Simulation summary

Formula & Space group & System & experiment & Theory & Remark & Result \\
\hline
NbMoGe2Si2 & F222 & -0.75% uniaxial strain along [100] & - & CHGNet 0.3.0 (machine-learned potential) & - & elastic strain energy 0.243 meV atom⁻¹; σ (uniaxial, tension positive) -0.577 GPa \\
TaNbS₅ & Cm, No. 8 & - & - & GGA-PBE & - & formation energy from the elements -0.68 eV per atom \\
Nb₃S₄ & P6₃/m, No. 176 & - & - & r²SCAN & - & bulk modulus K 93 GPa \\
WMoO4 & Pnc2 & - & - & GGA-PBEsol & - & cell volume per atom 10.8 Å3/atom \\
potassium trifluoroferrate(II) & P4/mmm, No. 123 & under 1.5 GPa & - & r²SCAN & - & net magnetic moment μ 0.00 μB per atom \\
TaNb5P6 & Imm2 & +1.2% biaxial strain in the (010) plane & - & GGA-PBE & - & cell volume per atom 16.2 Å3/atom \\
CuAu-type NbIr & - & - & volume 15.67 Å³/atom (diffraction) & revPBE & - & cell volume per atom 16.3 Å3/atom \\
Sr3GeSe & P3m1 & - & - & GGA-PBEsol & - & formation energy from the elements -0.99 eV per atom \\
palladium & - & - & bulk modulus 195 GPa & GGA-PBE & - & bulk modulus K 172 GPa \\
zinc-blende GeC & F-43m & - & - & GGA-PBE & - & unit cell dimension a 4.606 angstrom; density 5.755 g/cm³; mean distance to the closest neighbouring atom 1.994 angstrom \\
Sn₂GeSi₃N₈ & Pm, No. 6 & - & - & HSE06@PBE & - & computed Eg^dir 3.426 eV \\
cubic perovskite caesium calcium fluoride & Pm3̄m, No. 221 & shear strain of +2.25% between the [110] and [001] directions & - & SevenNet-0 (machine-learned potential) & - & elastic strain energy 0.703 meV atom⁻¹; shear stress σs 0.521 GPa \\
aurous chloride & P6₃mc, No. 186 & - & - & GGA-PBEsol & doubtful & mean distance to the closest neighbouring atom 2.310 angstrom \\
MgZnO₂ & P3̄m1, No. 164 & +1.2% uniaxial strain parallel to [112̄0] & - & GGA-PBEsol & - & electron effective mass 0.30 m0 \\
Rh3Cu & Pmmm & - & - & PET-OMat-S (machine-learned potential) & - & isotropic shear modulus μ (Hill approximation) 98.81 GPa; E_Hill 257.3 GPa; Poisson's ratio νH in the Hill approximation 0.302; vL (polycrystal) 5.530 km s⁻¹; aggregate shear-wave velocity VS 2.946 km s⁻¹; θD from elastic constants 410.8 K \\
Ni₆GaAl & P4/mmm, No. 123 & +3% equibiaxial strain in (001), other strain components zero & - & GGA-PBEsol & - & net magnetic moment μ 0.18 μB per atom \\
In₃AlAs₄ & Cm, No. 8 & -1.5% (001) biaxial strain & - & GGA-PBE & - & elastic strain energy 3.578 meV atom⁻¹; half-trace of the in-plane stress tensor (compression negative) -1.404 GPa \\
Sn₄Ge₇Si & P3m1, No. 156 & - & - & r2SCAN+rVV10 & - & computed band gap 0.00 eV \\
Dy₅Co₂B₆ & R3̄m, No. 166 & - & - & GGA-PBE & - & unit cell dimension a 5.399 angstrom; lattice constant c 23.22 angstrom \\
titanium(IV) oxide & P4₂/nmc, No. 137 & - & TiO2 (phase not stated): band gap 3.1 eV (298 K) & GGA-PBE & - & computed band gap 2.49 eV \\
stannite Cu2CdGeSe4 & I-42m & -0.75% biaxial strain in the (110) plane & - & r²SCAN & - & elastic strain energy 1.020 meV atom⁻¹; half-trace of the in-plane stress tensor (compression negative) -0.854 GPa \\
MoRu₂IrO₈ & Pmmm, No. 47 & - & - & GGA-PBE & - & density 7.817 g/cm³; mean distance to the closest neighbouring atom 1.969 angstrom; unit cell dimension a 3.148 angstrom; cell parameter along the b axis 6.441 angstrom; lattice constant c 6.478 angstrom; mean Mo-site bond distance (CN = 6) 1.986 angstrom \\
PdCo₂NiO₄ & P2/m, No. 10 & -0.75% (100) biaxial strain & - & GGA-PBE & - & longest O bond length in the first coordination shell 1.964 angstrom; εzz (z normal to the (100) plane) 0.713 % \\
CdSn₃O₄ & Pm3̄m, No. 221 & - & - & PET-OMat-S (machine-learned potential) & - & cell volume per atom 16.0 Å3/atom \\
MnVS₃ & C2/m, No. 12 & - & - & rev-vdW-DF2 & - & formation energy from the elements -0.74 eV per atom \\
Mg₂CrMoO₈ & Amm2, No. 38 & - & - & HSE03 & - & computed Eg^dir 3.565 eV \\
LiBiZr₂O₆ & R3, No. 146 & - & - & GGA-PBEsol & - & computed Eg^dir 3.130 eV \\
CdSn₂Te₃ & P3̄m1, No. 164 & - & - & SevenNet-l3i5 (machine-learned potential) & - & cell volume per atom 31.5 Å3/atom \\
TaNb₃P₄ & Imm2, No. 44 & - & - & MACE-MPA-0 (machine-learned potential) & - & softest optical mode frequency at q = 0 (negative if unstable) 98.53 cm⁻¹ \\
GeHfO4 & Cmmm & - & - & GGA-PBE & - & unit cell dimension a 6.564 angstrom; cell parameter along the b axis 6.700 angstrom; lattice constant c 3.074 angstrom; density 7.743 g/cm³; mean distance to the closest neighbouring atom 1.959 angstrom \\
Tl₂FeGaF₇ & Imma, No. 74 & - & - & PBE+U & - & unit cell dimension a 7.767 angstrom; cell parameter along the b axis 11.17 angstrom; lattice constant c 8.368 angstrom \\
SrZrFe₄ & F4̄3m, No. 216 & NM calculation & - & LDA & - & N(E) within ~0.2 eV of EF 2.279 states/eV per atom \\